Computed values

formula & space group & case & method & result & experiment \\
\hline
AuCd-type MoPt & - & ε_[100] = -1%, uniaxial & r2SCAN & lattice constant a 4.431 Å; unit-cell parameter b 2.734 Å; c lattice constant 4.970 Å; volumetric mass density 16.06 g/cm³; average nearest-neighbor distance 2.734 Å; shortest Pt–neighbor distance in the first coordination shell 2.734 Å & MoPt (Pmma): a = 4.475, b = 2.729, c = 4.914 Å (on the paper's own axes); unstrained MoPt (phase not stated): density 15.7 g/cm³ (approximate) \\
scandium gallium nitride ScGaN2 & P3m1 & - & PBEsol & lattice constant a 3.359 Å; c lattice constant 5.235 Å; volumetric mass density 4.633 g/cm³; average nearest-neighbor distance 1.984 Å; shortest Ga–neighbor distance in the first coordination shell 1.943 Å; longest center-to-vertex distance in the Ga coordination polyhedron 2.013 Å & - \\
BaNiO3-type BaTiSe3 & - & ε_[0001] = -2%, uniaxial & r2SCAN & lattice constant a 7.110 Å; c lattice constant 5.934 Å; volumetric mass density 5.396 g/cm³; average nearest-neighbor distance 2.752 Å; shortest Ba–neighbor distance in the first coordination shell 3.555 Å; longest center-to-vertex distance in the Ba coordination polyhedron 3.595 Å & unstrained BaTiSe3 (2H-BaNiO3 type, P63/mmc): a = 7.054, c = 6.033 Å \\
Ti2Nb4Mo8AlAg & C2/m & ε_[100] = +1.6%, uniaxial & r2SCAN & lattice constant a 15.18 Å; unit-cell parameter b 4.489 Å; c lattice constant 7.778 Å; volumetric mass density 8.720 g/cm³; average nearest-neighbor distance 2.723 Å; shortest Al–neighbor distance in the first coordination shell 2.762 Å & - \\
KNaBeGeCl6 & R3 & biaxially strained by -1% in the (0001) plane & HSE06 & lattice constant a 6.748 Å; c lattice constant 22.27 Å; volumetric mass density 2.022 g/cm³; average nearest-neighbor distance 2.308 Å; shortest Na–neighbor distance in the first coordination shell 2.862 Å; longest center-to-vertex distance in the Na coordination polyhedron 2.923 Å & - \\
LiEuGe2 & Pnma & - & PBE+U & lattice constant a 8.145 Å; unit-cell parameter b 4.009 Å; c lattice constant 11.07 Å & a = 8.073, b = 3.973, c = 11.01 Å (200 K, diffraction, on the paper's own axes) \\
Hg-Cu compound Hg3Cu7 & C2/m & ε_[001] = +1.5%, uniaxial & r2SCAN & lattice constant a 14.02 Å; unit-cell parameter b 3.903 Å; c lattice constant 5.484 Å; volumetric mass density 12.03 g/cm³; average nearest-neighbor distance 2.619 Å; shortest Hg–neighbor distance in the first coordination shell 2.628 Å & - \\
V-Ru-Co compound VRuCo2 & P4/mmm & - & PBEsol & lattice constant a 3.554 Å; c lattice constant 3.604 Å; volumetric mass density 9.845 g/cm³; average nearest-neighbor distance 2.513 Å & - \\